monoclinic intermetallic Zn3PdAg (C2/c) by GGA-PBEsol (remark: without LO-TO splitting) => highest phonon wavenumber at q = 0 (without LO–TO splitting) 214 1/cm
hexagonal Ba2PtCuSb2 (barium platinum copper antimonide) (P-6m2) by DFT-LDA => density of states within about 0.2 eV of the Fermi energy 0.456 states/eV per atom
tetragonal Tl2HSBr (P4mm), on the lattice of Tl2HSI by DSH => theoretical VBM–CBM gap 2.87 eV
tetragonal intermetallic V2WIn (P4/mmm), on the lattice of Ti2WIn by GGA-PBEsol => density of states within about 0.2 eV of the Fermi energy 1.028 states/eV per atom, average Fermi velocity 2.185 10⁵ m/s, spin polarization ratio near the Fermi energy 14.21 %, maximum site-projected spin moment 0.206 Bohr magnetons
monoclinic Fr2PI3Br2 (Cm) by r²SCAN (remark: doubtful) => me* 0.66 mₑ
CsCl-type LaCd (Pm-3m) by WC => V/N 28.5 Å3/atom; vs measured: volume = 29.89 Å³/atom (diffraction)
CuPbBi (F-43m), at 3 GPa by CHGNet 0.3.0 (machine-learned potential) => V/N 24.3 Å3/atom
wakefieldite (yttrium orthovanadate) by PET-OMAD-S (machine-learned potential) => average lattice thermal conductivity at 300 K 7.628 W/mK, κph(300 K) perpendicular to the c axis 6.178 W/mK, c-axis component of the lattice thermal conductivity tensor at 300 K 10.53 W/mK, orientation-averaged phonon thermal conductivity at 300 K for isotopically pure material 7.639 W/mK; vs measured: thermal conductivity = 9.6 W/(m K) (zircon, single crystal, along a, 300 K, undoped), thermal conductivity = 8.9 W/(m K) (in the basal plane, 295 K, quasi-one-dimensional flash method), thermal conductivity = 9.5 W/(m K) (single crystal, along c, undoped, approximate literature average)
orthorhombic B2NP (Pmn2_1) by r²SCAN => largest N–ligand distance in the first coordination shell 1.723 angstrom
Mo3W5 (C2) by GGA-PBEsol => Debye characteristic temperature from elastic data 393.6 K
tetragonal intermetallic Ti5Zn (P4/mmm) by HISS+SOC => theoretical VBM–CBM gap 0.00 eV
trigonal Sn3GeS2Se6 (P3m1), +1.6% biaxial strain in the (0001) plane, other dimensions held by r²SCAN => theoretical Eg^dir 0.727 eV
rhombohedral Ga4SiGe3O14 (R-3m) by r²SCAN => lowest Γ-point phonon frequency excluding acoustic modes (imaginary reported as negative) -151.3 1/cm, ε∞ (isotropic average) 4.291, zero-frequency electronic refractive index (directional average) 2.071
rhombohedral BaSr2Si6 (barium strontium silicide) (R-3) by GGA-PBEsol => density of states within about 0.4 eV of the Fermi energy 0.282 states/eV per atom, Hill shear modulus 38.85 GPa, Young's modulus (Voigt–Reuss–Hill average) 95.43 GPa, ω_max(Γ) of the simulation cell 418.0 1/cm, ΔE_mix vs. P-3m1 BaSi2 and P-3m1 SrSi2 4.643 meV per atom, isotropic Poisson ratio (VRH) 0.228
monoclinic RbCsI2Se6 (Pm) by GGA-PBEsol (remark: without LO-TO splitting) => highest phonon wavenumber at q = 0 (without LO–TO splitting) 304 1/cm
cubic intermetallic RuIr7 (Fm-3m) by r²SCAN => theoretical VBM–CBM gap 0.00 eV
tetragonal intermetallic Ni2AuGa (P4/mmm) by PET-OMat-S (machine-learned potential) => bulk modulus K 159 GPa
tetragonal Ti2LiSb3 (titanium lithium antimonide) (P-4m2), on the lattice of Ti2ZnSb3 by PBEsol+SOC => density of states within about 0.2 eV of the Fermi energy 0.784 states/eV per atom
monoclinic NaAlS2 (sodium aluminum sulfide) (C2) by r²SCAN => mean S-site bond distance (CN = 2) 2.258 angstrom
Zr2RuSi2 (Immm) by r²SCAN+rVV10 => theoretical VBM–CBM gap 0.00 eV
TlCdRhCl6 (P312) by PBEsol+DMFT => maximum long-time d-shell magnetic moment in the paramagnetic phase 0.000 Bohr magnetons, max. instantaneous d moment 1.093 Bohr magnetons
triclinic ZnZrPbO5 (zinc zirconium lead oxide) (P-1) by HSE => theoretical Eg^dir 2.710 eV
rhombohedral Y3ScO6 (yttrium scandium oxide) (R-3), -1% uniaxial strain along [11-20] by GGA-PBEsol => static dielectric constant κ 13.6
CuAs3O8 (C2/m) by HSE12s (remark: doubtful: it relaxed to a cell whose proportions differ from the given one's by over 8%) => V/N 14.1 Å3/atom